Simulation summary

Experiment gives AgGaSe2 (I-42d) a volume of 24.42 Å³/atom (diffraction).
Task: estimate the PBEsol result for tetragonal AgGaSe2 (P42/m, no. 84).
Answer: volume 30 Å³ per atom

As measured, K2Ge2Se5 (P21/c) has a volume of 31.09 Å³/atom (100 K, diffraction).
Q: What does MACE-MPA-0 (machine-learned potential) give for monoclinic K2Ge2Se5 (P21/c, no. 14)?
A: The volume is 34 Å³ per atom.

Q: What does MACE-MPA-0 (machine-learned potential) give for tetragonal Ca3Sc2O6 (I4/mmm, no. 139)?
A: The volume is 14 Å³ per atom.

Task: estimate the PBEsol result for NiAu5In2 (Pmm2).
Answer: volume 17 Å³ per atom

Task: estimate the PET-OMat-S (machine-learned potential) result for Co3PtPdNi7 (Fmmm).
Answer: volume 12 Å³ per atom

Q: What does PET-OMat-S (machine-learned potential) give for cubic NaPrRuH6 (F-43m, no. 216)?
A: The volume is 11 Å³ per atom.

Q: What does GAM give for trigonal NaAg2TlSe2 (P-3m1, no. 164)?
A: The volume is 28 Å³ per atom.

Task: estimate the PET-MAD-S 1.6 (machine-learned potential) result for tetragonal Ta4VWMn2 (P4/mmm, no. 123) (+1% biaxial strain parallel to (001)).
Answer: volume 16 Å³ per atom

Q: What does mBEEF give for tetragonal GdNiO2 (P4/mmm, no. 123)?
A: The volume is 12 Å³ per atom.

Q: What does PBEsol give for Sc3Ni2Cu (P-3m1) (-2.4% biaxial strain in the (0001) plane)?
A: The volume is 15 Å³ per atom.

Task: estimate the MACE-MPA-0 (machine-learned potential) result for orthorhombic W4Ru2CoCu (Amm2, no. 38) (uniaxially strained by +2% along [001]).
Answer: volume 14 Å³ per atom

In experiments on InS (Pnnm) at ambient pressure, the volume is 23.29 Å³/atom (diffraction).
Q: What does PET-OMat-S (machine-learned potential) give for InS (I4/mmm) (at 0.5 GPa)?
A: The volume is 23 Å³ per atom.

Task: estimate the SOGGA result for RuSi (P21/c).
Answer: volume 13 Å³ per atom

In the lab, C7H8N4S (P21) at ambient pressure shows a volume of 10.49 Å³/atom (296 K, diffraction).
Q: What does r2SCAN+D3(BJ) give for monoclinic C7H8N4S (P21, no. 4) (at 1 gigapascals)?
A: The volume is 9 Å³ per atom.

Q: What does OFR2 give for Mg2Y3 (P4/mmm) (at 6 GPa)?
A: The volume is 25 Å³ per atom.

Task: estimate the r²SCAN result for monoclinic MgYPd4SnPb (C2/m, no. 12) (at 20 gigapascals).
Answer: volume 16 Å³ per atom